First-principles data

- B<sub>2</sub>PSb (space group R3m), neutral Sb vacancy (VSb) (site 1 of 2), cell size N<sub>atoms</sub> = 32: r²SCANh calculated largest energy gap near the Fermi level 0.640 eV, calculated E<sub>LUMO</sub> − E<sub>HOMO</sub> 0.640 eV, total spin magnetic moment of the cell 1 μ_B, largest atomic spin magnetic moment 0.368 μ_B
- orthorhombic Cu<sub>2</sub>ZnSiSe<sub>4</sub>, Ag replacing Cu (AgCu), 1-in-8 replacement: SCAN0 calculated largest energy gap near the Fermi level 2.493 eV, calculated E<sub>LUMO</sub> − E<sub>HOMO</sub> 2.493 eV [experiment: undoped Cu2ZnSiSe4 (wurtz-stannite, Pmn21): band gap 2.2 eV (indirect, E parallel to c, extrapolated to 0 K)]
- Cd4Zn3Te7 (space group R3m): r²SCAN calculated largest energy gap near the Fermi level 1.190 eV, calculated E<sub>LUMO</sub> − E<sub>HOMO</sub> 1.190 eV
- SrCaPI (space group R3m), La replacing Ca (LaCa), 1-in-7 replacement: PBEsol calculated largest energy gap near the Fermi level 1.329 eV, calculated E<sub>LUMO</sub> − E<sub>HOMO</sub> 0.000 eV
- wurtzite MgTe: HSE06 calculated largest energy gap near the Fermi level 3.313 eV, calculated E<sub>LUMO</sub> − E<sub>HOMO</sub> 3.313 eV [experiment: band gap 3.49 eV (β, wurtzite, direct)]
- ordered In<sub>0.25</sub>Ga<sub>0.75</sub>P<sub>0.25</sub>As<sub>0.75</sub> (space group P1), Si replacing As (SiAs) (next to 2 Ga and 2 In), 1-in-12 replacement: HSE06 calculated largest energy gap near the Fermi level 0.739 eV, calculated E<sub>LUMO</sub> − E<sub>HOMO</sub> 0.000 eV
- ordered Hf<sub>0.5</sub>Zr<sub>0.5</sub>S<sub>0.75</sub>Se<sub>1.25</sub> (space group P1), As replacing Se (AsSe) (site 4 of 5), 1-in-10 replacement: B1WC (remark: doubtful: a missing or small moment may come from starting with too little spin, or none) calculated largest energy gap near the Fermi level 0.231 eV, calculated E<sub>LUMO</sub> − E<sub>HOMO</sub> 0.000 eV, total spin magnetic moment of the cell 0.000 μ_B, largest atomic spin magnetic moment 0.000 μ_B
- InGa<sub>3</sub>Al<sub>3</sub>Sb<sub>7</sub> (space group Imm2), neutral Al-on-Ga antisite defect (AlGa) (site 3 of 3), cell size N<sub>atoms</sub> = 28: r²SCAN calculated largest energy gap near the Fermi level 0.883 eV, calculated E<sub>LUMO</sub> − E<sub>HOMO</sub> 0.883 eV
- MgIn<sub>2</sub>Se<sub>4</sub> (space group P-42m), neutral interstitial Cu atom (Cu<sub>i</sub>), cell size N<sub>atoms</sub> = 28: HSE06 calculated largest energy gap near the Fermi level 1.706 eV, calculated E<sub>LUMO</sub> − E<sub>HOMO</sub> 0.000 eV
- Ga<sub>5</sub>Al<sub>2</sub>P<sub>7</sub> (space group R3m), neutral interstitial Li atom (Li<sub>i</sub>), cell size N<sub>atoms</sub> = 42: HSE06 calculated largest energy gap near the Fermi level 1.892 eV, calculated E<sub>LUMO</sub> − E<sub>HOMO</sub> 0.000 eV
- Y<sub>3</sub>InO<sub>6</sub> (space group R-3), Zn replacing In (ZnIn) (site 2 of 2), 1-in-4 replacement: HSE06 calculated largest energy gap near the Fermi level 4.535 eV, calculated E<sub>LUMO</sub> − E<sub>HOMO</sub> 0.522 eV, total spin magnetic moment of the cell 1 μ_B, largest atomic spin magnetic moment 0.126 μ_B [experiment: Y1.5In0.5O3 (alloy, Ia-3): band gap 4.7 eV (film, UV-vis transmission)]
- ordered In<sub>0.625</sub>Al<sub>0.375</sub>P<sub>0.625</sub>As<sub>0.375</sub> (space group P3m1), Te replacing As (TeAs) (site 1 of 3), 1-in-9 replacement: WC calculated largest energy gap near the Fermi level 0.375 eV, calculated E<sub>LUMO</sub> − E<sub>HOMO</sub> 0.000 eV
- Pb<sub>3</sub>Sn<sub>2</sub>S<sub>5</sub> (space group C2/m): PBE0+SOC calculated largest energy gap near the Fermi level 0.545 eV, calculated E<sub>LUMO</sub> − E<sub>HOMO</sub> 0.545 eV
- Ba<sub>3</sub>Sb<sub>2</sub>O (space group Pbam), Sn replacing Sb (SnSb) (site 1 of 2), 1-in-16 replacement: HSE06 (remark: doubtful: a missing or small moment may come from starting with too little spin, or none) calculated largest energy gap near the Fermi level 0.427 eV, calculated E<sub>LUMO</sub> − E<sub>HOMO</sub> 0.000 eV
- ordered Sn<sub>0.4</sub>Ge<sub>0.2</sub>Si<sub>0.4</sub> (space group P1), Al replacing Si (AlSi) (site 2 of 4), 1-in-12 replacement: HSE06 calculated largest energy gap near the Fermi level 0.593 eV, calculated E<sub>LUMO</sub> − E<sub>HOMO</sub> 0.000 eV
- TaO2F (space group Imma), Nb substituting for Ta, 1 in 8: HSE06 calculated largest energy gap near the Fermi level 3.994 eV, calculated E<sub>LUMO</sub> − E<sub>HOMO</sub> 3.994 eV [experiment: undoped TaO2F (perovskite-type with empty A site, Pm-3m): band gap 4.1 eV (powder, diffuse reflectance)]